crystal  space group  case  theory  remark  result  measured
Sr2CuInO3Se  P4/nmm, #129  -  HSE06  -  atomic volume 17 Å^3/atom  -
Sr3PbSe4  P4/mmm, #123  +0.5% biaxial strain in the (001) plane  r2SCAN  -  atomic volume 31 Å^3/atom  -
Hf2TiGeC4  P3m1, #156  -  AM05  doubtful: it includes the strain energy of another functional's geometry  enthalpy of formation 0.0 eV atom⁻¹  -
SrMgPt2Sn  I-4m2, #119  -  PET-MAD-S 1.6 (machine-learned potential)  without LO-TO splitting  ω_max(Γ) 257 1/cm  -
NaLi2VS2Se2  Cmm2, #35  -  r2SCAN  -  enthalpy of formation -1.2 eV atom⁻¹  -
magnesium pyrovanadate  C2/m, #12  -  MS2  -  atomic volume 12 Å^3/atom  Mg2V2O7 (P-1): volume 12.13 Å³/atom (diffraction)
γ-magnesium orthogermanate  -  +1.5% uniaxial strain along [001]  r2SCAN  -  min. optical phonon freq. at Γ (imag. as negative) 207.3 1/cm  -
Pb2P2Te5  P-3m1, #164  -  r²SCAN+rVV10  -  effective mass of electrons 0.13 m0  -
TaW2MoN4  Amm2, #38  -  PET-MAD-S 1.6 (machine-learned potential)  -  enthalpy of formation -0.5 eV atom⁻¹  -
LaPtCu2  R3m, #160  on the lattice of LaNiCu2  HSE06  without LO-TO splitting  ω_max(Γ) 241 1/cm  -
Mn8BC3  P422  -  PET-OMat-S (machine-learned potential)  -  G_Hill 81.24 GPa; Young's modulus (Voigt–Reuss–Hill average) 220.4 GPa; highest zone-center phonon frequency of the computed cell 579.2 1/cm; Poisson's ratio from the Hill-averaged bulk and shear moduli 0.357; longitudinal wave velocity of the polycrystalline aggregate 6.840 km/s; polycrystalline shear wave velocity 3.228 km/s  -
MoReSi  P-62m, #189  -  LDA  -  DOS near E_F (about ±0.2 eV) 0.498 states/eV per atom  -